Calculated properties

GaV5 (No. 65), with the lattice vectors of V5Si by PBEsol (remark: without LO-TO splitting) => ω_max(Γ) 345 1/cm
B8 AlAs, uniaxial [0001] strain of +2%, laterally clamped by WC => mean density of states in a window of roughly ±0.2 eV centred on E_F 0.225 states/eV per atom, Fermi velocity averaged over the Fermi surface 6.276 10⁵ m/s
GaAl2NP2 (P3m1), +0.5% biaxial strain in the (0001) plane by PBEsol => energy relative to the unstrained structure 0.517 meV atom⁻¹, direction-averaged in-plane stress σ_ip (positive for tension) 1.029 GPa
NiTaP2 (P63/mmc) by SevenNet-l3i5 (machine-learned potential) => compression modulus 188 GPa
TiSe3 (No. 63), with the lattice vectors of TiS3 by rVV10 (remark: without LO-TO splitting) => ω_max(Γ) 312 1/cm
SnHf2 (No. 139) by PBEsol+SOC => mean density of states in a window of roughly ±0.2 eV centred on E_F 0.546 states/eV per atom
TaH (No. 66) by PET-MAD-S 1.6 (machine-learned potential) => enthalpy of formation -0.2 eV/atom
cinnabar (HgS) (P3221) by HISS => calculated energy band gap 3.0 eV; vs lab value: band gap = 2.0 eV